Simulation summary

compound, space group, case, experimental value, method, volume per atom [A^3/atom]
RbLu2F7, Pmmn, -, -, r2SCAN+rVV10, 13
Li3MgPt2Sb2, I-42d, -, -, DFT-r2SCAN, 16
VO(OH), Cmc21, -, -, r2SCAN+rVV10, 9
K2PdF4, I4/mmm, -, -, DFT-r2SCAN, 18
ordered Sr0.5Ca0.5CO3, R-3, -, Sr0.5Ca0.5CO3 (Pmc21): volume = 12.24 Å³/atom (diffraction), DFT-r2SCAN, 13
ZrTiAsH, P4/nmm, -, -, DFT-r2SCAN, 14
Zn2Au2Cr3O12, C2, -, -, DFT-PBE, 21
Cs3AgCd2Sn2, C2/m, no spin, -, DFT-r2SCAN, 41